First-principles data

## tellurium dioxide [No. 92]
DD-r2SCANH with spin-orbit coupling results
E_g^dir − E_g (DD-r2SCANH): 0.27 eV

## Ca2EuAlO5 [No. 99]
r2SCAN results
formation enthalpy: -3.2 eV per atom

## BaMgMnBi2 [No. 119]
r2SCAN results
μ_0M (r2SCAN): 0.00 T

## Na3BO3 [Imm2]
r2SCAN results
mass density: 2.45 g cm⁻³
formation energy with respect to competing phases: 27 meV/atom
cohesive energy per atom: 4.68 eV per atom

## lead zirconate [No. 161], gap: HSE06, wavelength: 589, thickness: 500
r2SCAN+rVV10 with independent particles and HSE06's gap results
ion-clamped dielectric constant within the independent-particle approximation (IPA): 5.39
lab value: PbZrO3 (Pbam): electronic permittivity 4.8

## AlZrF6 [No. 225]
PBE results
volume per atom: 16 Å3/atom

## HgAl2S4 [I-4], wavelength: 2090
crystal optics for second-harmonic generation (r2SCAN+rVV10's bands, shifted to HSE06's gap) results
Δn at 2090 nm: 0.076
shortest wavelength generated by phase-matched frequency doubling: 584 nm

## IrTe3 [No. 167]
r2SCAN results
mass density: 9.47 g cm⁻³
cohesive energy per atom: 3.69 eV per atom
density of states at the Fermi energy: 0.38 per eV per atom
lab value: IrTe3 (phase not stated): density 9.5 g/cm³ (298 K)

## CsVBr3 [P63/mmc]
r2SCAN+rVV10 results
formation enthalpy: -1.7 eV per atom

## Cs2NaYBi2 [No. 72]
HSE06 results
calculated energy gap: 1.3 eV

## BaLaMn2O6 [No. 225]
r2SCAN+U results
volume per atom: 12 Å3/atom

## GdBiCo2O6 [No. 26]
r2SCAN results
net spin moment: 0.7 μ_B/atom

## CsMnTe2 [No. 119]
r2SCAN results
volume per atom: 38 Å3/atom

## Co2FeInSe4 [No. 24]
PBE results
net spin moment: 0.0 μ_B/atom

## Mn3ZnN [No. 221]
PBE results
volume per atom: 11 Å3/atom
lab value: volume 11.88 Å³/atom (diffraction)

## YNi2Si2 [I4/mmm]
derived from the RPA on formation and cohesion (on PBEsol's orbitals) results
−ΔH_f per unit mass (RPA): 1.509 kJ/g